Computed values

- TaCo2In [Fm-3m]: r2SCAN+rVV10 volume per atom 14.2 Å³ per atom
- CdZn5S6 [R3m, rhombohedral]: DFT-LDA (remark: doubtful: it includes the strain energy of another functional's geometry) E_form -0.83 eV per atom
- wurtzite AlAs [P63mc], at 4 GPa: PET-OMat-S+D3(BJ) (machine-learned potential) volume per atom 21.7 Å³ per atom; vs lab value: AlAs (F-43m) at ambient pressure: volume 22.67 Å³/atom (diffraction)
- Pb7S5Se2 [R3m, rhombohedral]: GAM (remark: doubtful: it includes the strain energy of another functional's geometry) E_form -0.27 eV per atom